[DFT-PBEsol] Ag4MgSc (#216): B0 = 95 GPa
[DFT-r2SCAN] Ag3AlSn2Sr6 (#5), +2% uniaxial strain along [001]: frequency of the lowest Γ-point optical mode (negative values denote imaginary frequencies) = 30.61 cm⁻¹
[vdW-DF-cx] Cu4LiNb (#216): average volume per atom = 13 Å³/atom
[PET-OMat-S (machine-learned potential)] wurtzite zinc monosulfide (#186): average volume per atom = 20 Å³/atom [experiment: volume = 19.81 Å³/atom (diffraction)]
[DFT-PBEsol] argentic fluoride (#14), +0.5% biaxial strain in the (001) plane: a-axis lattice constant = 3.642 Å, unit-cell parameter b = 5.132 Å, lattice parameter c = 5.824 Å, density = 5.396 g/cm^3, mean nearest-neighbour (NN) spacing = 2.074 Å, shortest Ag–neighbor distance in the first coordination shell = 2.074 Å [experiment: unstrained AgF2 (Pbca): density = 5.942 g/cm³ (293 K)]
[MACE-MPA-0+D3(BJ) (machine-learned potential)] ordered Ga0.8Al0.2P0.6As0.4 (#160): average volume per atom = 21 Å³/atom
[DFT-PBEsol] ClCsHRb (#160): mean high-frequency relative permittivity = 2.707, long-wavelength index of refraction (isotropic average) = 1.645, signed birefringence (nε − nω) = 0.004
[DFT-HSE06] ordered MgS0.5Se0.25Te0.25 (#12): calculated Eg^dir = 1.684 eV
[DD-r2SCANH] ordered BiSeI0.5Br0.5 (#6), +2.4% uniaxial strain along [001]: calculated band gap = 2.1 eV
[PET-OMat-S (machine-learned potential)] Si3GeSn2 (I-4m2): elastic stiffness constant C44 = 48.53 GPa, Poisson's ratio from the Hill-averaged bulk and shear moduli = 0.227, estimated Vickers hardness (empirical correlation) = 5.782 GPa, polycrystalline P-wave velocity = 5.069 km/s, transverse elastic wave velocity in the polycrystal = 3.013 km/s, θD^el = 335.8 K
[WC] Ga5Al3N6As2 (P3m1): calculated band gap = 0.0 eV
[MS0] MgCu2SnSe4 (I-4), +4.5% shear strain between [110] and [001]: elastic strain energy = 5.214 meV/atom, shear stress component = 1.492 GPa